As1 In1 Mg2 N4 (space group Pmn21)
functional: r2SCAN
crystal density: 4.79 g/cm^3
E_hull (compound itself excluded from the hull): -12 meV/atom
cohesive energy (E_coh): 4.01 eV per atom

In1 Mo4 O6(110) slab (space group P4/mbm)
functional: r2SCAN
surface energy: 0.85 J/m^2

As1 Ge1 Ir1 (space group Pmn21)
functional: r2SCAN
crystal density: 11.03 g/cm^3
E_hull (compound itself excluded from the hull): 6 meV/atom
cohesive energy (E_coh): 5.03 eV per atom

iron germanide (space group C2/m)
functional: r2SCAN
modulus of elasticity in shear: 67 GPa
tensile modulus: 168 GPa

KLi2As (space group Pmmn)
functional: ensemble Monte Carlo (on r2SCAN's valleys corrected by HSE06)
relative decrease in electron velocity between the peak-velocity field and twice that field: 30 %
peak electron drift velocity: 1.24 10⁷ cm/s
electric field to reach 90% of the maximum electron drift velocity: 67 kV/cm
Monte Carlo electron mobility along the field: 190 cm² V⁻¹ s⁻¹
field strength at which the electron drift velocity vd peaks: 91 kV/cm
electron ⟨E⟩ at 100 kV/cm: 0.334 eV

Zr6MnZn5 (space group Immm)
functional: r2SCAN
modulus of elasticity in shear: 49 GPa
tensile modulus: 129 GPa

orthorhombic barium metaniobate (space group C2221)
functional: HSE06
net spin moment: 0.00 μB per atom

C3 Si1 V6 (space group P21/m)
functional: PBEsol
atomic volume: 10.6 Å3/atom

Ag1 Ga1 S3 Zn1(101) slab (space group P21)
functional: r2SCAN+rVV10
surface energy: 0.48 J/m^2

Sb1 Sc1 Se3 (space group P21/m)
functional: r2SCAN+D4
crystal density: 5.06 g/cm^3
E_hull (compound itself excluded from the hull): 26 meV/atom

Cu1 O1 Ti3(010) slab (space group Cmcm)
functional: r2SCAN
vacuum work function: 3.80 eV

Mo2 O9 Zn3(10-2) slab (space group P21/m)
functional: r2SCAN
surface energy: 0.47 J/m^2

Cs1 Na1 O3 Ti1 (space group Cmcm)
functional: r2SCAN+rVV10
bulk modulus K: 68 GPa

HfAg3 (space group P4/nmm)
functional: r2SCAN
crystal density: 11.23 g/cm^3
E_hull (compound itself excluded from the hull): 36 meV/atom
cohesive energy (E_coh): 3.76 eV per atom
total density of states (TDOS) at EF: 0.39 per eV per atom

La2 Pb1 Si2 (space group Cmmm)
functional: Eliashberg theory (on r2SCAN's linear response, with PBEsol's spin-orbit correction)
r2SCAN electronic specific heat coefficient γ, including any spin-orbit correction: 9.13 mJ/(mol K²)
r2SCAN superconducting critical temperature from the anisotropic Eliashberg equations with any spin–orbit coupling (SOC) correction applied: 0.9 K
EPC constant λ (r2SCAN, SOC-corrected where applicable): 0.52
r2SCAN-based isotropic Migdal–Eliashberg critical temperature corrected for spin-orbit interaction where applicable: 0.9 K
intrinsic London penetration depth from r²SCAN, with any correction for spin-orbit coupling: 71 nm
intrinsic coherence length ξ0 (r²SCAN, SOC-corrected where applicable): 502 nm

post-perovskite Fe2O3 (space group Cmcm)
functional: r2SCAN+U
min. optical phonon freq. (Γ point): 82 1/cm

Al4 Co1 Fe1 (space group P4/mmm)
functional: r2SCAN
ΔHf: -0.33 eV per atom

ZrCuSiAs (space group P4/nmm)
functional: r2SCAN
net spin moment: 0.00 μB per atom

CsZnAuSe2 (space group Cmme), (131) surface
functional: r2SCAN
surface energy: 0.29 J/m^2

Pt1 Sc2 Sn1 (space group P21/m)
functional: r2SCAN
net spin moment: 0.00 μB per atom

Ba1 Ca1 O6 Zr2 (space group Imm2)
functional: G0W0 from r2SCAN, with spin-orbit coupling where it matters, averaged at 300 K, over all directions
average electron effective mass me* from G0W0: 0.848 m_e

Ga2 Mg3 Si2 (space group Immm)
functional: r2SCAN
modulus of elasticity in shear: 19 GPa
tensile modulus: 53 GPa

C3 La2 N6(01-12) slab (space group R-3c)
functional: r2SCAN
surface energy: 0.43 J/m^2

CdAl4Sb4S (space group R3m)
functional: r2SCAN+rVV10
calculated Eg: 0.99 eV

Ba2 O6 Te1 Zn1 (space group Fm-3m)
functional: an optimally tuned hybrid with spin-orbit coupling
calculated Eg: 3.22 eV
observed: Ba2 O6 Te1 Zn1 (12-layer polytype, R-3m): band gap = 3.52 eV (powder, UV-visible absorption)

Ca5 Ga6 O14 (space group Cmc21)
functional: Boltzmann equation in r2SCAN
relative coherence contribution to the lattice thermal conductivity at room temperature (BTE, r2SCAN): 33.14 %
mean fractional phonon linewidth at room temperature from r²SCAN Boltzmann transport calculations: 3.02 %

thorium sesquiselenide (space group Pnma)
functional: r2SCAN+rVV10
ωp (E ∥ a): 1.29 eV
ħω_p,b: 2.01 eV
Drude plasma frequency for E ∥ c: 1.44 eV
largest principal plasma frequency: 2.01 eV

pentaniobium trisilicide (space group I4/mcm)
functional: r2SCAN
atomic volume: 16.1 Å3/atom
observed: volume = 15.91 Å³/atom (diffraction)

Ca4BiI5 (space group C2/m)
functional: G0W0 from r2SCAN
G₀W₀ valence-band complexity factor: 2.5
G0W0 hole effective mass along the lightest direction: 0.26 m_e
one-shot GW effective mass of holes in the heaviest direction: 6.32 m_e
assured Nv*K* for holes from single-shot GW: 2.5
assured G0W0 hole DOS effective mass: 1.22 m_e

La1 O6 Rb3 Sb2 (space group P-3m1)
functional: r2SCAN+rVV10
modulus of elasticity in shear: 24 GPa
tensile modulus: 60 GPa

Ca1 O6 Sn1 Te1(0001) slab (space group P312)
functional: r2SCAN
remark: may be polar
surface energy: 2.11 J/m^2

AlB2-type vanadium diboride (space group P6/mmm)
functional: r2SCAN
r2SCAN resistivity of a square wire of width 8 nm at room temperature, including any spin-orbit correction: 13.8 uOhm cm
electron Drude lifetime τD at room temperature from r2SCAN, with spin–orbit correction if any: 16.0 fs
r2SCAN Ziman electron-phonon resistivity at 77 K, SOC-corrected where applicable: 0.31 uOhm cm
plasma frequency (r2SCAN, with any SOC correction): 6.16 eV
d ln ρe-ph/dT at room temperature (r2SCAN, SOC-corrected where applicable): 0.494 % per K
resistivity along the most resistive direction divided by that along the least resistive (r²SCAN, any spin-orbit correction included): 1.43